When Al5P2As2Sb [R3m] is calculated with LDA, the directional harmonic mean hole mass ⟨1/m<sub>h</sub>*⟩⁻¹ is 0.283 m_e. When In2Al2NSb3 [Amm2] is calculated with LDA, the E<sub>f</sub> is -0.12 eV/atom. We ran GFN1-xTB (tight binding) on TiRh<sub>7</sub> [Fm-3m, no. 225] ((001) biaxial strain, ε = +3%) (remark: without LO-TO splitting) and found that its ω<sub>max</sub>(Γ) is 210 cm⁻¹. We ran mBEEF on ordered In0.25Ga0.25Al0.5Sb [#8] and found that its E<sub>f</sub> is -0.23 eV/atom. We ran M05-2X on Na<sub>3</sub>AsS<sub>4</sub> [I-43m, no. 217] and found that its computed bandgap is 5.54 eV. We ran LDA on Ta2WVS8 [Pmm2] and found that its net spin moment is 0.04 Bohr magnetons per atom. In the lab, BeTe (zincblende, F-43m) shows a density of 5.09 g/cm³ (calculated density). We ran r2SCAN+D3(BJ) on BeTe [P-3m1, no. 164] and found that its a-axis lattice constant is 3.942 Å, its lattice parameter c is 6.965 Å, its ρ is 4.839 g cm⁻³ and its avg. NN distance r<sub>NN</sub> is 2.450 Å. We ran HSE12s on NbZrCGe [P-6m2] and found that its average volume per atom is 15.1 Å3/atom. When SrNiAgZn [R3m, no. 160] is calculated with r2SCAN, the average volume per atom is 21.6 Å3/atom. We ran BLYP on V<sub>2</sub>Al<sub>5</sub>Zn [Cmmm, no. 65] (remark: doubtful: it includes the strain energy of another functional's geometry) and found that its excess enthalpy over a mechanical mixture of I4/mmm VAl<sub>3</sub> and I4/mmm VZn<sub>3</sub> is -12.16 meV per atom. When TaNbW<sub>2</sub>Mo<sub>8</sub> [P-1, no. 2] is calculated with PBEsol, the average volume per atom is 15.7 Å3/atom. We ran PET-OMAD-S (machine-learned potential) on In<sub>3</sub>NP<sub>2</sub> [Imm2, no. 44] and found that its arithmetic mean of the Voigt and Reuss shear moduli is 35.52 GPa, its Hill-averaged Young's modulus is 92.81 GPa, its ν<sub>VRH</sub> is 0.306, its empirical-model Hv is 5.364 GPa, its longitudinal wave speed c<sub>L</sub> in a polycrystal is 4.865 km/s and its polycrystalline shear wave velocity is 2.570 km/s. When Sc5AlN6 [Cmmm] is calculated with r2SCAN, the directional harmonic mean hole mass ⟨1/m<sub>h</sub>*⟩⁻¹ is 0.348 m_e. When PbSe<sub>2</sub> [I4/mcm, no. 140] is calculated with PET-MAD-S 1.6 (machine-learned potential), the E<sub>f</sub> is -0.41 eV/atom. Experimentally, Y2S3 (monoclinic, P21/m) has a band gap of 2.58 eV. When Y<sub>2</sub>S<sub>3</sub> [R-3c, no. 167] is calculated with DD-r2SCANH, the computed lowest direct band-gap energy E<sub>dir</sub> is 4.238 eV. When YVO4 (I41/amd) is measured, the optical gap is 3.78 eV (at an unstated temperature, by optical absorption, on a single crystal). We ran rSCAN on scheelite-type YVO<sub>4</sub> and found that its computed bandgap is 3.27 eV.